DFT results

compound & space group & theory & result & observed \\
\hline
keatite (SiO2) & P43212 & r2SCAN & ω_max(Γ) without LO-TO splitting 1244 cm-1; IR intensity ratio I_max(770–1250 cm⁻¹)/I_total(full spectrum) 31 %; maximum IR mode intensity (770–1250 cm⁻¹) 775 km/mol per formula unit; volume-normalised total infrared band strength in the range 770–1250 cm⁻¹ 47.58 km/mol per Å³; frequency of the strongest IR mode between 770 and 1250 cm⁻¹ 1102 cm-1 & SiO2 (P42/mnm): highest zone-centre phonon 966.2 cm⁻¹ (Raman) \\
orthorhombic Rh2SrO4 & No. 62 & HSE06 & calculated minimum direct band gap 2.48 eV & - \\